Computed values

We ran r2SCAN+rVV10 on Ba2KGe3SbSe (space group No. 12) and found that its shear modulus is 19 GPa and its elastic modulus (E) is 47 GPa.
We ran PBE0 on calcium ferrite-type Al2CaO4 (space group No. 62) and found that its volume is 9.4 Å³ per atom. Experiment gives Al2CaO4 (P21/c) a volume of 12.73 Å³/atom (diffraction).
When the (100) surface plane of AlIr3Ti2 (space group No. 12) is calculated with r²SCAN, the surface formation energy is 2.34 J m-2.
We ran r²SCAN on CdBa2Li2Te2SeF2 (space group No. 44) and found that its magnetization M is 0.00 Bohr magnetons per atom.
When NaPO3 (space group No. 15) is calculated with HSE06, the theoretical band gap is 6.99 eV.
When the (211) surface plane of Al8Ni4Fe3 (space group No. 221) is calculated with r²SCAN, the electron work function is 4.65 eV.
When WMoO6 (space group P2/m) is calculated with r2SCAN+U, the volume is 13.8 Å³ per atom.
We ran a search for hops corrected in HSE06 (with a learned potential, which alone relaxed some or all structures) on orthorhombic AlDyO3 (ion: Cu, by: interstitial, directions: 1) and found that its HSE06-calculated migration energy E_m of Cu_i along the easiest route is 0.57 eV.
We ran r²SCAN on the (001) surface of Li5TaO5 (space group C2/m) and found that its surface formation energy is 0.77 J m-2.
When LiVO3·H2O (space group No. 11) is calculated with r2SCAN+rVV10, the theoretical band gap is 3.13 eV.
When the (010) surface plane of Pt5Si3 (space group No. 55) is calculated with r²SCAN, the electron work function is 5.14 eV.
We ran r2SCAN+rVV10 on InZn2SbN4 (space group No. 82) and found that its shear modulus is 65 GPa and its elastic modulus (E) is 170 GPa.